Calculated properties

formula  symmetry  system  measured  functional  remark  result
KO3Cl  -  (010) film, about 11 Å thick  -  PBEsol+D3(BJ)  -  electron affinity χ 1.63 eV
Cd5S4Se  R3m  (11-20) surface, 8.5 Å film  -  DFT (PBE)  -  calculated band gap 1.59 eV
InGa5PAs5  Cm, No. 8  neutral phosphorus-on-gallium antisite defect (PGa) (site 2 of 5), 36-atom supercell  -  PBEsol+D3(BJ)  doubtful  net magnetic moment of the simulation cell (spin only) 0.151 Bohr magnetons; maximum site-projected spin moment 0.022 Bohr magnetons
Cd2Br3Cl  Fmm2, No. 42  -  -  RPBE+D3  doubtful: it includes the strain energy of another functional's geometry  ΔH_mix relative to CdCl2 (P-4m2) and CdBr2 (P-4m2) 2.758 meV atom⁻¹
(110)-oriented ZnTe surface  F-43m, No. 216  d_slab = 8.7 Å  ZnTe (cubic, F-43m): electron affinity = 3.53 eV (298 K)  DFT (PBEsol)  -  electron affinity χ 3.36 eV
(100)-oriented ZrTiSi2 surface  P21/m, No. 11  d_slab = 15.4 Å  -  DFT-LDA  -  work function φ 3.88 eV
Pb3SnTi2O9  P1, No. 1  neutral missing lead atom (VPb) (3-fold site), 45-atom cell, μi = μi(pure element)  -  r2SCAN meta-GGA  -  energy of formation 4.50 eV
(010)-oriented InAl3N4 surface  Cm, No. 8  d_slab = 6.4 Å  -  DFT-LDA  -  electron affinity χ 4.09 eV
ZrSe  P63/mmc, No. 194  lead-for-zirconium substitution (PbZr), on 1 of 18 sublattice sites  -  DFT (PBE)  -  ΔE_sub 3.23 eV
TaAg3  Pm-3m, No. 221  -  -  DFT (PBEsol)  doubtful: it includes the strain energy of another functional's geometry  formation energy from the elements 0.64 eV/atom
(010)-oriented YSc2N3 surface  Immm, No. 71  d_slab = 4.6 Å  -  DFT-LDA  -  E_surf 1.32 J m⁻²
Ga3Sc2AlN6  P31m, No. 157  -  -  DFT (PBEsol)  -  unit-cell edge length a 5.708 Å; cell length c 5.142 Å; crystallographic density Dx 4.694 g/cm3; average nearest-neighbor distance ⟨dNN⟩ 1.943 Å; average distance d_avg from N to the 4 nearest atoms 1.992 Å
WMo2S6  Cm, No. 8  sheet, 2 layers thick  -  PBE+D3(BJ)  -  calculated band gap 1.24 eV
Ga4P3As  Amm2, No. 38  neutral missing phosphorus atom (VP) (site 1 of 2), 32-atom supercell  GaP0.75As0.25 (alloy, F-43m): band gap = 2.12 eV (300 K, indirect, single-crystal epitaxial film, optical measurement)  DFT (PBEsol)  -  calculated largest Eg near the Fermi energy 0.391 eV; calculated electronic gap between occupied and empty levels 0.000 eV
RuRhCoAl3  Amm2, No. 38  neutral missing rhodium atom (VRh), 24-atom supercell  -  DFT (PBE)  -  average DOS within approximately ±0.4 eV of the Fermi level 0.412 states/eV per atom
HfTiC  R3m  -  -  DFT-LDA  doubtful: it includes the strain energy of another functional's geometry  formation energy from the elements -0.72 eV/atom
(10-10)-oriented wurtzite InSb surface  -  d_slab = 15.9 Å  bulk InSb (sphalerite, F-43m): band gap = 0.17 eV (300 K, direct)  WC  -  calculated Eg (direct) 0.427 eV
MgCu2-type SrAl2  Fd-3m  Ba substituting for Sr, 12.5% Ba  -  PBE+D3  -  average DOS within approximately ±0.4 eV of the Fermi level 0.491 states/eV per atom
Nb2W2S3Se5  P3m1  neutral S vacancy (site 3 of 3), 36-atom cell, from the pure elements  -  rev-vdW-DF2  doubtful: it includes the strain energy of another functional's geometry  energy of formation 2.99 eV
Cd2HgS3  P3m1, No. 156  neutral missing cadmium atom (VCd) (site 1 of 4), 36-atom supercell  -  PBE+D3  doubtful  net magnetic moment of the simulation cell (spin only) 0.441 Bohr magnetons; maximum site-projected spin moment 0.073 Bohr magnetons
Ba2GaVO6  Fm-3m, No. 225  -  -  DFT (PBEsol)  -  one-third of the trace of the high-frequency dielectric tensor 6.534
bcc Fe  Im-3m, No. 229  substitutional chromium impurity (CrFe), on 1 of 32 sublattice sites  -  DFT (PBE)  doubtful  average DOS within approximately ±0.4 eV of the Fermi level 0.863 states/eV per atom; degree of spin polarisation around EF 22.22 %; net magnetic moment of the simulation cell (spin only) 67.34 Bohr magnetons; maximum site-projected spin moment 2.428 Bohr magnetons
(100)-oriented Zn2SeS surface  Pmn21, No. 31  d_slab = 7.8 Å  -  Stillinger-Weber (force field)  -  E_surf 1.04 J m⁻²
In4SeS3  Pm-3m, No. 221  -  -  PET-MAD-S 1.6 (machine-learned potential)  -  bulk modulus B0 56 GPa
LiBi  P4/mmm  (110) surface, 7.1 Å film  -  DFT-LDA  doubtful  work function φ 4.36 eV
CoAgAl  I4mm  (100) surface, 5.8 Å film  -  DFT (PBE)  -  average DOS within approximately ±0.2 eV of the Fermi level 1.163 states/eV per atom
Ga7AlP6Sb2  Pm, No. 6  neutral antimony-on-gallium antisite defect (SbGa) (site 6 of 7), 32-atom cell, μi = μi(pure element)  -  MACE-MPA-0 (machine-learned potential)  -  energy of formation 1.60 eV
2H-MoTe2  P63/mmc, No. 194  -  MoTe2 (P21/m): formation enthalpy = -84 kJ/mol (powder, 298.15 K, quoted from O'Hare and Hope)  rev-vdW-DF2  -  formation energy from the elements -0.26 eV/atom
(001)-oriented Fe2GeSi surface  P21, No. 4  d_slab = 4.6 Å  -  DFT (PBE)  -  calculated band gap 0.00 eV
CdZnSe2  R3m, No. 160  neutral missing zinc atom (VZn), 28-atom supercell  -  r2SCAN meta-GGA  doubtful: the moment doesn't fit the electron count, so bands are partly filled on this k-mesh  net magnetic moment of the simulation cell (spin only) 0.620 Bohr magnetons; maximum site-projected spin moment 0.079 Bohr magnetons
CdHgZn2S4  P3m1, No. 156  -  -  Stillinger-Weber (force field)  -  G_Hill 33.24 GPa; Young's modulus (Voigt–Reuss–Hill average) 87.95 GPa; single-crystal elastic constant C11 134.2 GPa; single-crystal elastic constant C12 59.75 GPa; single-crystal elastic constant C13 56.56 GPa; single-crystal elastic constant C33 131.9 GPa
MgZn4S5  -  (11-20) film, about 8 Å thick (on the ordered crystal's own axes)  -  DFT (PBE)  -  E_vac − E_VBM 6.17 eV